Simulation summary

| compound | space group | case | theory | remark | highest zone-center phonon [cm⁻¹] | experiment |
|---|---|---|---|---|---|---|
| barium zinc oxide | P3_121 | under uniaxial strain of -1% in the [1-100] direction | DFT (r2SCAN) | without LO-TO splitting | 634 | - |
| W | Pm-3n | +1.5% biaxial strain in the (001) plane | PET-OMat-S (machine-learned potential) | without LO-TO splitting | 231 | - |
| Hf2W | C2/m | - | PET-OMat-S (machine-learned potential) | without LO-TO splitting | 167 | - |
| YRhC2 | Amm2 | +2% uniaxial strain along [010] | DFT (r2SCAN) | without LO-TO splitting | 1412 | - |
| CdZnGa4O8 | R3m | - | DFT (PBEsol) | without LO-TO splitting | 747 | - |
| Mg4SSe2Te | P-4m2 | -1.6% uniaxial strain along [110] | DFT (r2SCAN) | without LO-TO splitting | 347 | - |
| CaSrSb | I4/mmm | - | DFT (r2SCAN) | without LO-TO splitting | 180 | - |
| B2PAs | Pmc2_1 | -1.2% biaxial strain parallel to (001) | DFT (PBEsol) | without LO-TO splitting | 788 | - |
| CaCu2SiTe4 | I-42m | - | PBEsol+U+D4 | without LO-TO splitting | 368 | - |
| WC-type molybdenum monophosphide | - | - | vdW-DF-C09 | without LO-TO splitting | 413 | highest zone-centre phonon = 409 cm⁻¹ (single crystal, Raman at room temperature) |
| calcium fluorotitanate | Fm-3m | - | DFT (r2SCAN) | without LO-TO splitting | 655 | - |
| Ba2ZnWO6 | Fm-3m | +3.6% biaxial strain in the (110) plane | BEEF-vdW | without LO-TO splitting | 739 | unstrained Ba2ZnWO6 (Fm-3m): highest zone-centre phonon = 822 cm⁻¹ (powder, Raman) |